First-principles data

Crystal & Space group & Case & Method & Remark & Result & observed \\
\hline
orthorhombic AlGa2In2N5 & Imm2 & +2% biaxial strain in the (001) plane, other dimensions held & LDA & - & calculated min. direct gap 0.764 eV & - \\
SbOBr & - & 2D sheet, on the lattice of VOBr & PBEsol & - & ionization energy 6.17 eV & - \\
rhombohedral In3Sc4N7 & R-3m & -1% biaxial strain in the (0001) plane & PET-OMAD-S (machine-learned potential) & - & ΔE vs. the undeformed cell 3.222 meV per atom; mean in-plane stress (negative in compression) -4.454 GPa & - \\
tetragonal Ge & P43212 & - & PET-OMAD-S (machine-learned potential) & - & vt (polycrystal) 2.425 km s⁻¹; θD from elastic constants 293.7 K & Ge (Fd-3m): transverse speed of sound = 3.18 km/s (298 K, quasi-isotropic); Ge (diamond structure, Fd-3m): Debye temperature = 370 K (approximate value) \\
orthorhombic Zn3Mg2O5 & Imm2 & - & PBE+D3(BJ) & doubtful: it includes the strain energy of another functional's geometry & ΔEf -1.96 eV per atom & - \\
RhAl3 & Pm-3m & - & optB88-vdW & - & lowest zone-centre optic mode frequency (negative when imaginary) 117.4 cm^-1 & - \\
tetragonal PdCoFe2 & P4/mmm & +0.8% uniaxial strain along [100] & MACE-MPA-0 (machine-learned potential) & - & volume 12.9 Å³/atom & - \\
barium monoferrite (Fe2BaS4) & I4/m & +0.8% biaxial strain in the (001) plane & r2SCAN & - & volume 23.2 Å³/atom & - \\
trigonal Zn3SeTe2 & P3m1 & - & PBE+D3(BJ) & - & volume 26.7 Å³/atom & - \\
ceria (CeO2) & - & -2% biaxial strain in the (111) plane & SevenNet-0 (machine-learned potential) & - & volume 13.4 Å³/atom & unstrained CeO2 (Fm-3m): volume = 13.18 Å³/atom (298 K, diffraction) \\
monoclinic SnCuInAg & Pm & at 3 GPa & PBEsol & - & electronic DOS in a window of about ±0.2 eV centered on the Fermi energy 0.337 states/eV per atom & - \\
monoclinic Ag2Sb8O21 & C2/m & - & SevenNet-l3i5 (machine-learned potential) & - & bulk modulus K 168 GPa & - \\